Simulation summary

With r2SCAN+SOC, we obtain for Ta3NbS7Se (#156) (under biaxial strain of -1.5% in the (0001) plane) (remark: doubtful) a density of states within about 0.4 eV of the Fermi level of 0.602 states/eV per atom.
With revTPSS, we obtain for ZrNbTi2Si4 (#25) a calculated band gap of 0.0 eV.
Calculations on PdCrO2 (#12) (under biaxial strain of -0.75% in the (010) plane) with DFT (PBE) yield a volume of 11 Å³ per atom.
With vdW-DF-cx, we obtain for CuC2N2S2 (P-1) (+1% biaxial strain in the (010) plane) a volume of 17 Å³ per atom. Experiment gives unstrained CuC2N2S2 (P-1) a volume of 17.25 Å³/atom (300 K, diffraction).
Calculations on WTiV2O8 (#65) with PET-OMat-S (machine-learned potential) yield a shear modulus (Hill average) of 68.71 GPa and a Young's modulus (Hill average) of 184.6 GPa.
Calculations on a sheet of In4TeSe2S with WC (remark: doubtful) yield an ionization potential of 5.6 eV.
With DFT (PBE), we obtain for InAsO4 (#63) (fixed InVO4 cell) a calculated smallest direct gap of 1.915 eV.
With DFT (PBEsol), we obtain for CsOs2O6 (Fd-3m) (-3% biaxial strain in the (001) plane) a volume of 14 Å³ per atom.
Calculations on ScBi2FeO6 (#146) (under biaxial strain of +2% in the (0001) plane) with PET-OMat-S (machine-learned potential) (remark: not the ground state) yield an energy relative to the unstrained cell of 8.965 meV/atom and a mean in-plane stress, positive in tension of 5.106 GPa.
With PBE+D3, we obtain for cubic AlSb (+1% axial strain along [111] at fixed cross-section) (remark: doubtful: the k-points may have missed a band edge, or a crossing of bands) a mean electron mass of 0.17 electron masses. Measurements on unstrained AlSb (zincblende, F-43m) find an electron mass of 0.39 m_e.
With DFT (PBEsol), we obtain for Ga2S3 (#167) (under biaxial strain of +3.6% in the (0001) plane) (remark: doubtful: the gap is so narrow that the bands may be crossed or inverted) a calculated smallest direct gap of 0.368 eV. Measurements on unstrained Ga2S3 (monoclinic, Cc) find a band gap of 3.05 eV (single crystal, 300 K, thermoreflectance).
With PW91, we obtain for Zr3SnO8 (#148) (remark: doubtful: it includes the strain energy of another functional's geometry) an energy of formation of -2.9 eV per atom.
With r2SCAN meta-GGA, we obtain for Hf2TiNbO8 (P1) (remark: doubtful: it includes the strain energy of another functional's geometry) an energy of formation of -3.5 eV per atom.
Calculations on Heusler ZrCu2Al (Fm-3m) with MACE-MPA-0 (machine-learned potential) yield a bulk modulus of 135 GPa.
Calculations on an ultrathin sheet of Bi2Sb2Se3TeS2 with HSE06@PBE (remark: doubtful) yield an electron affinity of 4.9 eV.
With PBE+U, we obtain for In2V2O3S3 (C2) (spins alternating (100) planes) a largest spin moment on one atom of 1.819 μB.
Calculations on MgSiN2 (#156) with DFT (PBEsol) yield a density of 3.074 g/cm³, a mean distance to the nearest neighbour of 1.783 Å, a lattice constant a of 3.083 Å, a lattice constant c of 5.276 Å and a mean distance from the Si site to its first shell of neighbours of 1.641 Å. Experimentally, MgSiN2 (Pna21) has a density of 3140 kg/m³ (ceramic, 300 K).
Calculations on MnCr2S4 (#12) (+2.4% uniaxial deformation along [010]) with revTPSS yield a largest spin moment on one atom of 3.889 μB. Experimentally, unstrained MnCr2S4 (Fd-3m) has an ordered moment of 4.7 μB (powder, for Mn, 4.2 K, neutron diffraction).
Calculations on W7Ru (#115) with rVV10 yield a volume of 17 Å³ per atom.
Calculations on HfSiO4 (P-3m1) (at 0.5 GPa) with DFT (PBEsol) yield a calculated band gap of 4.2 eV. When HfSiO4 (amorphous) at ambient pressure is measured, the band gap is 6.0 eV.
Calculations on an ultrathin sheet of NbPtS2Se2 with DFT (PBEsol) yield a mean distance to the nearest neighbour of 2.452 Å, a height between the outermost atoms of 3.198 Å, a lattice constant a of 3.536 Å, a lattice constant b of 6.009 Å and a mean distance from the Nb site to its 6 nearest neighbours of 2.547 Å.
Calculations on AgFeF4 (Cmmm) (-0.5% uniaxial strain along [100]) with DFT (PBEsol) yield a volume of 14 Å³ per atom.
Calculations on Sc2GaAlO6 (#187) with DFT (PBEsol) yield a bulk modulus of 201 GPa.
Calculations on AgNiW2O8 (C2/c) with PBE+U yield a largest spin moment on one atom of 1.810 μB.
With PET-MAD-S 1.6+D3(BJ) (machine-learned potential), we obtain for InAuS3 (#15) an energy of formation of -0.4 eV per atom.
Calculations on an ultrathin sheet of ZrSnSe4 with DFT (PBE) yield a density of states within about 0.2 eV of the Fermi level of 0.204 states/eV per atom.
With DFT (PBE), we obtain for Fe3Co6GeSi2 (#164) a net moment of 1.4 μB per atom.
With GLLB-SC, we obtain for In2Ga4ScAlSe12 (#1) (+1.5% biaxial strain in (010), no Poisson relaxation) a calculated band gap of 1.2 eV.
With SevenNet-0 (machine-learned potential), we obtain for anatase (TiO2) a shear modulus (Hill average) of 49.00 GPa, a Young's modulus (Hill average) of 134.6 GPa, an elastic constant C11 of 295.4 GPa, an elastic constant C12 of 155.0 GPa, an elastic constant C13 of 138.9 GPa and an elastic constant C33 of 191.6 GPa. Measurements on TiO2 (phase not stated) find a Young's modulus of 289.4 GPa (single crystal). Measurements on TiO2 (rutile, P42/mnm) find a shear modulus of 108.1 GPa (isotropic polycrystalline average).
With DFT (PBEsol), we obtain for K4SnS4 (#215) a volume of 30 Å³ per atom.
Calculations on B2 CuZr with EAM (force field) yield a volume of 17 Å³ per atom.
Calculations on In4AlP5 (R3m) with GFN1-xTB (tight binding) yield a bulk modulus of 68 GPa.